Calculated properties

crystal  space group  case  observed  method  result
Mo3ReS5Se3  P3m1  +3% uniaxial strain along [1-100]  -  PBE+D3(BJ)  mean transverse strain -0.576 %
In3PAsSb  Imm2  -0.75% biaxial strain in the (100) plane  -  PBE  volume 30.4 Å³/atom
Mn2ZrPbO6  R3  -  -  MACE-MPA-0 (machine-learned potential)  elastic constant C44 34.00 GPa; Poisson's ratio (Hill average) 0.333; longitudinal speed of sound in a polycrystal 5.210 km/s; transverse speed of sound in a polycrystal 2.607 km/s; elastic Debye temperature 372.3 K
simple cubic Si  -  started as Pm-3m  Si (Fd-3m): volume 20.02 Å³/atom (298 K, diffraction)  LDA  volume 15.7 Å³/atom
Zr3C2  P63/mmc  -  -  PET-OMat-S (machine-learned potential)  volume 16.0 Å³/atom
alpha-quartz SiO2  P3121  -0.5% biaxial strain in the (0001) plane  unstrained SiO2 (P3121): volume 12.58 Å³/atom (diffraction)  PBE  volume 13.3 Å³/atom
Ge2Sb2Te5  P-1  P-1 order with 61% unlike pairs  Ge2Sb2Te5 (layered tetradymite-like, P-3m1): formation enthalpy -96.16 kJ/mol, or -0.1107 eV/atom (298 K, silver-saturated, extrapolated from 455-505 K, EMF of galvanic cells)  PET-MAD-S 1.6 (machine-learned potential)  formation energy -0.05 eV/atom
ordered Cs0.5Li0.5HO  Pm  -  -  MACE-MPA-0 (machine-learned potential)  lowest optical phonon at the zone centre (negative if imaginary) -358.4 cm⁻¹
Ti2PtCo  P4/mmm  -  -  RPBE  formation energy -0.56 eV/atom
GeSi13  R3m  -  -  Tersoff (force field)  elastic constant C44 46.12 GPa; Poisson's ratio (Hill average) 0.269; Vickers hardness (empirical estimate) 7.909 GPa; longitudinal speed of sound in a polycrystal 8.036 km/s; transverse speed of sound in a polycrystal 4.515 km/s; elastic Debye temperature 549.1 K
ordered Ta1.5Nb1.5Si2  Amm2  +0.8% biaxial strain in the (001) plane  -  PET-OMat-S (machine-learned potential)  energy relative to the unstrained cell 2.093 meV/atom; mean in-plane stress, positive in tension 2.598 GPa
RbNdCoSe3  Cmcm  -  -  PBE  volume 30.6 Å³/atom